Calculated properties

When orthorhombic MnScVZr (space group Pmmm, no. 47) is calculated with LDA (remark: not the ground state; doubtful: it includes the strain energy of another functional's geometry), the enthalpy of formation is 0.3 eV atom⁻¹.

When rhombohedral FeO₆Sb₂V (space group R3, no. 146) is calculated with PBE (remark: not the ground state; doubtful: it includes the strain energy of another functional's geometry), the enthalpy of formation is -1.5 eV atom⁻¹.

We ran PBEsol on AgCuAl (space group Imm2) (at 3 GPa) and found that its volume is 14 A^3/atom.

When rhombohedral IrLiO₆Sr₃ (space group R-3c, no. 167) (+1% biaxial strain in the (0001) plane) is calculated with TPSS, the electronic DOS in a window of about ±0.4 eV centered on the Fermi energy is 0.355 states/eV per atom, the near-E_F spin polarization is -64.03 % and the largest single-site spin moment (m_max) is 1.106 μB.

We ran SevenNet-0 (machine-learned potential) on monoclinic Ni₅Pd₃ (space group Pm, no. 6) (+2.4% biaxial strain in the (001) plane) and found that its strain energy E_s is 12.46 meV atom⁻¹ and its mean biaxial stress (tension positive) is 6.512 GPa.

When alpha-Bi₂Se₃ is calculated with PBE+D3(BJ), the unit-cell edge length a is 4.145 angstrom, the c lattice constant is 28.42 angstrom, the density is 7.714 g/cm³, the ⟨d_NN⟩ is 2.906 angstrom and the minimum Bi–neighbor distance d_min is 2.865 angstrom. As measured, it has a = 4.127, c = 28.635 Å (rhombohedral, quintuple-layer structure, single crystal, hexagonal setting, X-ray diffraction) and a density of 7.51 g/cm³ (298 K).

When Be4MnZn (space group F-43m) is calculated with PW91, the theoretical bandgap is 0.0 eV.

We ran r2SCAN on α-Al and found that its electronic DOS in a window of about ±0.2 eV centered on the Fermi energy is 0.348 states/eV per atom, its average band velocity magnitude at E_F is 15.40 10⁵ m/s, its G_H is 45.68 GPa, its Hill-averaged Young's modulus is 117.8 GPa, its elastic modulus C11 is 146.1 GPa and its elastic modulus C12 is 67.04 GPa. In experiments on it, the shear modulus is 26.1 GPa (293 K), the Young's modulus is 70 GPa (fcc), the C11 is 106.75 GPa (single crystal, 298 K) and the C12 is 61 GPa (single crystal, 300 K).

When rhombohedral BiCs₄I₁₂Nb (space group R-3m, no. 166) is calculated with r2SCAN, the enthalpy of formation is -1.3 eV atom⁻¹.

When hexagonal COTi₂ (space group P-6m2, no. 187) is calculated with PBEsol+U, the volume is 11 A^3/atom.

We ran PET-MAD-S 1.6 (machine-learned potential) on orthorhombic Cu₂KSe₄Ta (space group Ama2, no. 40) (+1% biaxial strain in the (010) plane) and found that its volume is 27 A^3/atom. As measured, unstrained Cu2KSe4Ta (Ama2) has a volume of 25.52 Å³/atom (diffraction).

When monoclinic ordered PtNiGe₀.₅Si₁.₅ (space group Pm, no. 6) is calculated with r2SCAN+rVV10, the theoretical bandgap is 0.0 eV.